Calculated properties

According to r²SCAN, ordered Cd0.5Zn0.5O (Pna21) has a single-axis rms displacement u_rms (Cd, 0 K) of 0.042 Å, a single-axis rms displacement u_rms (Zn, 0 K) of 0.044 Å and a single-axis rms displacement u_rms (O, 0 K) of 0.057 Å.
At the HSE level, Cu2CdSiTeSe3 (Cm) shows an ε_inf of 7.68, a refractive index (RI) of 2.77, an optical anisotropy Δn of 0.057, a reflectivity below the band gap of 0.221 and an electronic polarisability of 31.3 Å³ per formula unit.
According to r²SCAN, barium tungstate (P21/m) (remark: has imaginary modes; without LO-TO splitting) has an ω_max(Γ) of 904 1/cm. Experiment gives BaWO4 (scheelite, I41/a) a highest zone-centre phonon of 926 cm⁻¹ (single crystal, 300 K, Raman scattering).
At the r²SCAN level, NaNd2OsO6 (P21/c) shows a single-axis rms displacement u_rms (Na, 298 K) of 0.086 Å, a single-axis rms displacement u_rms (Nd, 298 K) of 0.074 Å, a single-axis rms displacement u_rms (Os, 298 K) of 0.058 Å and a single-axis rms displacement u_rms (O, 298 K) of 0.086 Å.
According to r²SCAN+rVV10 and r²SCAN, InAlS2 (C2/c) has a wavenumber of the most intense infrared band of 399 1/cm, an intensity of the strongest IR band of 646 km/mol, a ΣI_IR of 2014 km/mol and a highest infrared-active longitudinal optical mode frequency of 481 1/cm.
At the r²SCAN+rVV10 level, rhenium(III) chloride (R-3m) (300 K) shows a phononic part of the thermal conductivity for heat flow along the crystallographic a axis of 1.0 W/(m·K), a b-direction phonon thermal conductivity k_ph of 1.0 W/(m·K) and a LTC along the c-axis of 0.63 W/(m·K).
At the r²SCAN with spin–orbit coupling level, RhV3O9 (C2/c) (remark: The undoped crystal's own electrons and holes change the coefficient by 10 μV/K or more up to 10¹⁹ per cm³ at 900 K, and the second set's often at heavier doping and lower temperature too. Those values, of which some even have their sign reversed, hang on the gap, and on giving electrons and holes the same relaxation time. r2SCAN usually makes a gap too narrow. HSE06 gives these bands a gap of 2.19 eV) shows an intrinsic Seebeck coefficient at 600 K with DOS scattering of -760 μV/K and an intrinsic Seebeck coefficient at 900 K with DOS scattering of -504 μV/K.
At the r²SCAN level, hexagonal Pd2Ge (P-62m) shows a median phonon energy weighted by contribution to the resistivity at 77 K of 7.9 meV.
According to r²SCAN with spin–orbit coupling, holes in Ca4SbAsO (I4mm) has a peak relaxation-time-normalized power factor at 300 K of 5.3 ×10¹⁰ W/(m K² s), a peak relaxation-time-normalized power factor at 600 K of 16 ×10¹⁰ W/(m K² s) and a peak relaxation-time-normalized power factor at 900 K of 28 ×10¹⁰ W/(m K² s).
At the r²SCAN+rVV10 level, beta-gallium(II) selenide (P63/mmc) shows an orientation-averaged linear expansion coefficient α(300 K) of 9.7 ppm/°C, an average linear thermal expansion coefficient between 300 and 1000 K of 10.1 ppm/°C, a fully quasi-harmonic thermal expansion coefficient at 300 K of 10.4 ppm/°C, an average Gruneisen parameter at 300 K of 0.48, a thermal pressure coefficient γ_V at 300 K of 0.75 MPa/K and a volumetric expansion from zero-point vibrations relative to the static lattice of 0.35 % of volume. Measurements on GaSe (phase not stated) find a linear thermal expansion coefficient of 10.8 10⁻⁶/K (single crystal, 300 K).
At the r²SCAN level, Ag2Sc2HfS6 (P-31m) shows an ε_inf of 8.51, an ionic dielectric constant ε_ion of 14.6, a refractive index (RI) of 2.92, an optical anisotropy Δn of 0.146, a reflectivity below the band gap of 0.240 and an electronic polarisability of 38.5 Å³ per formula unit.
According to r²SCAN, RbY(SeO3)2 (Pnma) (300 K) has an a-axis κ_ph within one 100 nm crystallite of 0.62 W/(m·K), a κ_L along b in a single 100 nm grain of 1.6 W/(m·K) and a lattice contribution to the thermal conductivity along c within one grain of size 100 nm of 0.80 W/(m·K).
According to r²SCAN, δ-yttrium pyrosilicate (Pnma) (300 K) has a phononic part of the thermal conductivity for heat flow along the crystallographic a axis of 5.0 W/(m·K), a b-direction phonon thermal conductivity k_ph of 6.5 W/(m·K) and a LTC along the c-axis of 6.0 W/(m·K). In experiments on Y2Si2O7 (C2/m), the thermal conductivity is 6.3 W/(m K) (polycrystal, 295 K, steady-state thermoreflectance) and the thermal conductivity is 6.5 W/(m K) (polycrystal, 295 K, TDTR on single grains).
At the r²SCAN level, NbFeRuAl (F-43m) (600 K) shows a cubic anharmonic force as a percentage of the harmonic force at classical thermal displacements of 13, a four-phonon percentage of the total scattering rate of heat-carrying phonons of 9 and a coherence contribution to lattice thermal conductivity in percent of 1.
According to r²SCAN, Cu3Au-type TiIr3 has an average on-site IFC (Ti) of 156 N/m and an average on-site IFC (Ir) of 239 N/m.
At the r²SCAN level, Ba2WO5 (Pnma) (300 K) shows a cubic anharmonic force as a percentage of the harmonic force at classical thermal displacements of 17, a four-phonon percentage of the total scattering rate of heat-carrying phonons of 10 and a coherence contribution to lattice thermal conductivity in percent of 31.
According to r²SCAN with spin–orbit coupling, holes in CdZn4Se5 (I-4m2) has a Seebeck coefficient at 900 K and a carrier concentration of 1e+18 cm⁻³ of 664 μV/K, a Seebeck coefficient at 900 K and a carrier concentration of 1e+19 cm⁻³ of 467 μV/K, a Seebeck coefficient at 900 K and a carrier concentration of 1e+20 cm⁻³ of 275 μV/K and a Seebeck coefficient at 900 K and a carrier concentration of 1e+21 cm⁻³ of 123 μV/K.
At the r²SCAN level, CuPt2RhO6 (Cmmm) shows a vibrational free energy at 50 K of 70 meV/atom, a vibrational free energy at 100 K of 69 meV/atom, a vibrational free energy at 200 K of 60 meV/atom, a vibrational free energy at 298 K of 44 meV/atom, a vibrational free energy at 600 K of -40 meV/atom and a vibrational free energy at 1000 K of -206 meV/atom.
According to r²SCAN+U, Ba2CrWO6 (I4/mmm) has an ω_max of 804 1/cm, a ⟨ω_ph⟩ of 303 1/cm, a T_D derived from the average phonon frequency of 581 K, a widest gap in the phonon density of states of 73 1/cm, a vibrational zero-point energy of 56.3 meV/atom and a specific heat c_v at 298 K of 0.334 kJ/(kg K).
At the r²SCAN with spin–orbit coupling level, electrons in NaCl-type rubidium bromide shows a Seebeck coefficient at 600 K and a carrier concentration of 1e+18 cm⁻³ of -460 μV/K, a Seebeck coefficient at 600 K and a carrier concentration of 1e+19 cm⁻³ of -266 μV/K and a Seebeck coefficient at 600 K and a carrier concentration of 1e+20 cm⁻³ of -101 μV/K.
At the HSE06 with spin–orbit coupling level, holes in cubic rubidium lead trichloride shows a peak relaxation-time-normalized power factor at 300 K of 1.6 ×10¹⁰ W/(m K² s), a peak relaxation-time-normalized power factor at 600 K of 4.4 ×10¹⁰ W/(m K² s) and a peak relaxation-time-normalized power factor at 900 K of 8.1 ×10¹⁰ W/(m K² s).
According to r²SCAN+U, Mg2FeO4 (Cmmm) (600 K) has a phononic part of the thermal conductivity for heat flow along the crystallographic a axis of 7.2 W/(m·K), a b-direction phonon thermal conductivity k_ph of 6.9 W/(m·K) and a LTC along the c-axis of 18 W/(m·K).
According to r²SCAN+rVV10, BaLaAgTe2S (Cmcm) has a vibrational free energy at 50 K of 19 meV/atom, a vibrational free energy at 100 K of 12 meV/atom, a vibrational free energy at 200 K of -16 meV/atom, a vibrational free energy at 298 K of -56 meV/atom, a vibrational free energy at 600 K of -224 meV/atom and a vibrational free energy at 1000 K of -505 meV/atom.
According to r²SCAN+U, MgMn2(BO3)2 (R-3) has an average on-site IFC (Mg) of 165 N/m, an average on-site IFC (Mn) of 144 N/m, an average on-site IFC (B) of 605 N/m and an average on-site IFC (O) of 315 N/m.
At the HSE level, SmIrSi3 (I4mm) shows a σ_aa/τ at zero doping and T = 300 K of 400 ×10¹⁸ per Ω m s, a σ_aa/τ at zero doping and T = 600 K of 400 ×10¹⁸ per Ω m s, a σ_aa/τ at zero doping and T = 900 K of 400 ×10¹⁸ per Ω m s, an intrinsic c-axis conductivity normalised by the relaxation time τ at 300 K of 370 ×10¹⁸ per Ω m s, an intrinsic c-axis conductivity normalised by the relaxation time τ at 600 K of 370 ×10¹⁸ per Ω m s and an intrinsic c-axis conductivity normalised by the relaxation time τ at 900 K of 370 ×10¹⁸ per Ω m s.
At the r²SCAN level, 2H-copper indium oxide shows an average on-site IFC (Cu) of 173 N/m, an average on-site IFC (In) of 264 N/m and an average on-site IFC (O) of 214 N/m.
According to r²SCAN, Sr3MgGe2 (Ibam) has a r.m.s. amplitude of vibration of strontium parallel to the a axis at 298 K of 0.124 Å, a root-mean-square displacement of strontium atoms along b at 298 K of 0.127 Å, a u_rms,∥c(Sr, 298 K) of 0.130 Å, a r.m.s. amplitude of vibration of magnesium parallel to the a axis at 298 K of 0.122 Å, a root-mean-square displacement of magnesium atoms along b at 298 K of 0.110 Å and a u_rms,∥c(Mg, 298 K) of 0.119 Å.
According to r²SCAN, Ca3Al2P4 (C2/c) (600 K) has an ω at 50% κ_ph accumulation of 61 1/cm and an ω at 90% κ_ph accumulation of 212 1/cm.
At the r²SCAN level, MgHfWO6 (P42nm) shows an ε_inf of 4.74, an ionic dielectric constant ε_ion of 23.4, a refractive index (RI) of 2.18, an optical anisotropy Δn of 0.077, a reflectivity below the band gap of 0.137 and an electronic polarisability of 13.7 Å³ per formula unit.
According to HSE, La3TaO7 (Cmmm) has an ε_inf of 4.13, a refractive index (RI) of 2.03, an optical anisotropy Δn of 0.046, a reflectivity below the band gap of 0.116 and an electronic polarisability of 20.6 Å³ per formula unit.
At the r²SCAN level, BiZn2VO6 (P-1) shows a mean phonon frequency ⟨ω⟩ for Bi atoms of 106 1/cm, a mean phonon frequency ⟨ω⟩ for Zn atoms of 172 1/cm, a mean phonon frequency ⟨ω⟩ for V atoms of 416 1/cm and a mean phonon frequency ⟨ω⟩ for O atoms of 418 1/cm.
According to r²SCAN, Na2Zn2O3 (P43212) (remark: without LO-TO splitting) has an ω_max(Γ) of 643 1/cm.